Task: estimate the r²SCAN+rVV10 result for SnCuTh (P6₃/mmc).
Answer: E_form -0.51 eV/atom

Q: What does r2SCAN give for Hf3Ti3BeGe2 (P-62m)?
A: The E_form is -0.54 eV/atom.

Task: estimate the r2SCAN result for Sr3Cu2Sc2O5S2 (I4/mmm).
Answer: E_form -2.66 eV/atom

Task: estimate the r²SCAN+rVV10 result for Th₆HgTe₅ (P4/mmm) (nonmagnetic calculation).
Answer: E_form -1.09 eV/atom

Task: estimate the r2SCAN result for Na7CuTe2O10 (P-1).
Answer: E_form -1.59 eV/atom

Task: estimate the r2SCAN result for Zr₂CsN₃ (I4/mmm).
Answer: E_form -1.40 eV/atom

Q: What does r2SCAN give for Ca4Ge3Si (Pm)?
A: The E_form is -0.70 eV/atom.

Q: What does PBEsol give for Ta₆LiC₆F₂ (P4̄m2)?
A: The E_form is -1.12 eV/atom.

Task: estimate the PBEsol result for NiZr₃Y₃Sb₂ (P6̄2m).
Answer: E_form -0.64 eV/atom

Task: estimate the r2SCAN result for Ru₃TiZrSc (P4mm).
Answer: E_form -0.73 eV/atom

Task: estimate the r2SCAN result for Pt₂Mg₃Nd (P6/mmm).
Answer: E_form -0.77 eV/atom

Q: What does r2SCAN give for ReW₂V₂ (I4/mmm)?
A: The E_form is -0.24 eV/atom.

Task: estimate the r²SCAN+rVV10 result for sulphur dioxide (Aea2).
Answer: E_form -1.07 eV/atom

Task: estimate the r2SCAN result for HfNiAl (P-62m).
Answer: E_form -0.67 eV/atom

Task: estimate the r2SCAN result for Ti₃MnN₄ (Pm3̄m).
Answer: E_form -1.61 eV/atom

Q: What does r2SCAN give for Ga₂Y (P4₂/mmc)?
A: The E_form is -0.77 eV/atom.
Experimentally, Ga2Y (P6/mmm) has a formation enthalpy of -204 kJ/mol (give or take 0.024, by direct synthesis calorimetry).